First-principles data

LAK predicts that LuCo3 (space group R-3m, no. 166) has a net magnetic moment μ of 1.19 μ_B/atom. vdW-DF-cx gives NiSO4 (space group Cmcm) (remark: in its own antiferromagnetic order) a net magnetic moment μ of 0.00 μ_B/atom. revTPSS gives CeRhIn5 (space group P4/mmm, no. 123) a net magnetic moment μ of 0.13 μ_B/atom. revPBE predicts that cubic potassium cobalt fluoride (remark: in its own antiferromagnetic order) has a net magnetic moment μ of 0.00 μ_B/atom. r2SCAN+D3 gives EuCdGeSe4 (space group Ama2, no. 40) (remark: in its own antiferromagnetic order) a net magnetic moment μ of 0.00 μ_B/atom. BEEF-vdW gives hexagonal Mn5Si3 a net magnetic moment μ of 1.52 μ_B/atom. OFR2 gives MgCu2-type TmPt2 (remark: 4f moments left out) a net magnetic moment μ of 0.00 μ_B/atom. HSE06 predicts that Cr5Ge3 (space group I4/mcm, no. 140) (remark: in its own antiferromagnetic order) has a net magnetic moment μ of 0.00 μ_B/atom. In the lab, VPt3 (I4/mmm) shows a saturation moment per atom of 0.025 μB (4.2 K, high-field magnetization to 150 kOe). HSE06 gives D022 VPt3 a net magnetic moment μ of 0.31 μ_B/atom. optB86b-vdW predicts that hcp yttrium (space group P6_3/mmc, no. 194) has a net magnetic moment μ of 0.00 μ_B/atom. LAK predicts that A15 V3Ga (space group Pm-3n) (remark: in its own antiferromagnetic order) has a net magnetic moment μ of 0.00 μ_B/atom. revTPSS gives brownmillerite dicalcium ferrite (remark: in its own antiferromagnetic order) a net magnetic moment μ of 0.00 μ_B/atom. optB88-vdW gives sphalerite-type copper(I) fluoride a net magnetic moment μ of 0.00 μ_B/atom. SCAN gives 211 MAX phase Ti2AlC a net magnetic moment μ of 0.00 μ_B/atom. HSE06+D3 gives triclinic copper tungstate (space group P-1, no. 2) (remark: in its own antiferromagnetic order) a net magnetic moment μ of 0.00 μ_B/atom. HSEsol predicts that Zr5Ge3 (space group P6_3/mcm, no. 193) has a net magnetic moment μ of 0.00 μ_B/atom. optB86b-vdW predicts that chromium(II) chloride (space group Pnnm, no. 58) (remark: in its own antiferromagnetic order) has a net magnetic moment μ of 0.00 μ_B/atom. BLYP predicts that B20 cobalt monosilicide has a net magnetic moment μ of 0.00 μ_B/atom. MS2 gives cubic vanadium nitride (remark: in its own antiferromagnetic order) a net magnetic moment μ of 0.00 μ_B/atom. BLYP predicts that monoclinic CuF2 (space group P21/c) (remark: in its own antiferromagnetic order) has a net magnetic moment μ of 0.00 μ_B/atom. rev-vdW-DF2 gives tetragonal iron telluride (space group P4/nmm, no. 129) a net magnetic moment μ of 1.01 μ_B/atom. r2SCAN gives chromium(III) oxychloride (space group Pmmn, no. 59) a net magnetic moment μ of 1.00 μ_B/atom. vdW-DF2 gives Fe2MnGa (space group Fm-3m, no. 225) (remark: in its own antiferromagnetic order) a net magnetic moment μ of 0.00 μ_B/atom. optB88-vdW predicts that C14 TiMn2 has a net magnetic moment μ of 0.00 μ_B/atom. r2SCAN0 gives CsGdZnTe3 (space group Cmcm, no. 63) (remark: in its own antiferromagnetic order) a net magnetic moment μ of 0.00 μ_B/atom. As measured, Ni2MnIn (Fm-3m) has a saturation moment per atom of 1.1 μB (powder, ground-state spontaneous magnetisation). PBE predicts that L21 Ni2MnIn has a net magnetic moment μ of 1.07 μ_B/atom. r2SCAN+D3 gives europium(III) tungstate (space group C2/c, no. 15) a net magnetic moment μ of 0.71 μ_B/atom. Experiment gives Dy (P63/mmc) a saturation moment per atom of 10 μB (hcp, 0 K). rev-vdW-DF2 gives hcp dysprosium (space group P6_3/mmc, no. 194) (remark: 4f moments left out) a net magnetic moment μ of 0.00 μ_B/atom. optB86b-vdW predicts that K3GdF6 (space group P2_1/c, no. 14) has a net magnetic moment μ of 0.70 μ_B/atom. BLYP gives Heusler Pd2TiSn a net magnetic moment μ of 0.00 μ_B/atom. HSE06 predicts that EuZnGeS4 (space group Fddd, no. 70) has a net magnetic moment μ of 0.50 μ_B/atom. optB86b-vdW gives Eu3In2P4 (space group Pnnm, no. 58) a net magnetic moment μ of 2.32 μ_B/atom.